Calculations on Ru3Co [P-6m2] with DFT-PBE yield a magnetic moment per atom of 0.30 μB per atom. Calculations on Fe4Co [Fmmm] (+3% strain applied along the [100] axis) with DFT-PBEsol yield a magnetic moment per atom of 2.21 μB per atom. With DFT-PBE, we obtain for CdMnSSe [P3m1] (without spin polarization) a V/N of 22.2 Å3/atom. Calculations on PbFe2ZrO6 [R3] with SevenNet-l3i5 (machine-learned potential) yield a K_0 of 122 GPa. With DFT-PBEsol, we obtain for germanium carbide (GeC) [P3m1] (-4.5% (0001) biaxial strain) a V/N of 11.0 Å3/atom. Calculations on WMoCSi [Pmm2] (+1% biaxial (100) strain at constant perpendicular cell length) with DFT (LDA) yield a near-Fermi-level density of states (DOS, window half-width ≈ 0.2 eV) of 0.483 states/eV per atom, a mean Fermi velocity ⟨v_F⟩ of 3.885 10⁵ m/s, an energy difference ΔE with respect to the unstrained lattice of 3.522 meV atom⁻¹ and a mean biaxial stress (tension positive) of 5.074 GPa. As measured, unstrained BaTiO3 (tetragonal, P4mm) has a smallest direct gap of 3.13 eV (single crystal, 298 K, from k^2 extrapolation, optical absorption edge). Calculations on tetragonal barium titanate [P4mm] (+1% strain applied along the [001] axis) with PW91 yield a calculated smallest direct gap of 2.320 eV. Calculations on Fe5SbO8 [C2] with DFT-r2SCAN yield a maximum local spin moment of 3.820 Bohr magnetons. In the lab, CoPt (CuAuI type, P4/mmm) shows an ordered moment of 1.6 μB (for Co, ordered). Calculations on CoPt [Pm-3m] with DFT-PBEsol yield a near-Fermi-level density of states (DOS, window half-width ≈ 0.2 eV) of 1.711 states/eV per atom and a maximum local spin moment of 1.886 Bohr magnetons. With rev-vdW-DF2, we obtain for AlB7P8 [Pmm2] (remark: doubtful: the gap is so narrow that the bands may be inverted) an electron effective mass of 0.31 mₑ. With rev-vdW-DF2, we obtain for SnGe3Se4 [Pm] (-1% uniaxial strain along [100]) a V/N of 24.4 Å3/atom. Calculations on InGa4AlAs6 [R3] with PET-OMat-S+D3(BJ) (machine-learned potential) yield a lowest Γ-point phonon frequency excluding acoustic modes (imaginary reported as negative) of 47.89 cm⁻¹. Experiment gives unstrained SrCrO4 (P21/c) a band gap of 2.44 eV (powder, UV-visible diffuse reflectance). Calculations on strontium chromate (SrCrO4) [I41/amd] (fixed CaCrO4 cell) with DFT-HSE06 yield a calculated E_gap of 3.76 eV. With PET-MAD-S 1.6+D3(BJ) (machine-learned potential), we obtain for InGa2As3 [P3m1] (+1.6% (10-10) biaxial strain) a V/N of 24.8 Å3/atom. Calculations on L12 TiZn3 [Pm-3m] with WC yield a near-Fermi-level density of states (DOS, window half-width ≈ 0.2 eV) of 0.766 states/eV per atom and a mean Fermi velocity ⟨v_F⟩ of 3.658 10⁵ m/s. Calculations on ScAlB2N4 [P1] (P1-type order, 56% pairs of dissimilar atoms) with DFT-PBEsol (remark: doubtful: the cells may differ in a second way, such as a distortion that only some of them made, so their differences needn't come from the stated change) yield a relative energy vs. Pm ordering of -224.8 meV atom⁻¹. With PBE0, we obtain for YSc4GaN6 [P4mm] a calculated E_gap of 1.70 eV. Calculations on Ge2Si [Imm2] (8 GPa) with DFT (LDA) yield a V/N of 19.3 Å3/atom. With DFT-PBEsol, we obtain for a two-dimensional (2D) nanosheet of HfSnTe4 (remark: doubtful) a near-Fermi-level density of states (DOS, window half-width ≈ 0.2 eV) of 0.301 states/eV per atom. With DFT-PBEsol, we obtain for β-SnS [Cmcm] a longest center-to-vertex distance in the Sn coordination polyhedron of 2.866 Å. With TPSS, we obtain for tetragonal TaNi3 a near-Fermi-level density of states (DOS, window half-width ≈ 0.2 eV) of 0.375 states/eV per atom and a mean Fermi velocity ⟨v_F⟩ of 4.395 10⁵ m/s. With HSE06@PBE, we obtain for InGaAlAs3 [Imm2] a calculated smallest direct gap of 0.954 eV. With DFT-r2SCAN, we obtain for a sheet of ZrS2 (-1.5% biaxial strain in its plane) an energy difference ΔE with respect to the unstrained lattice of 5.797 meV atom⁻¹ and an average in-plane stress (tensile positive) of -1.565 N/m. Calculations on GaInAsSb [R3m] with PET-OMat-S (machine-learned potential) yield a V/N of 29.8 Å3/atom.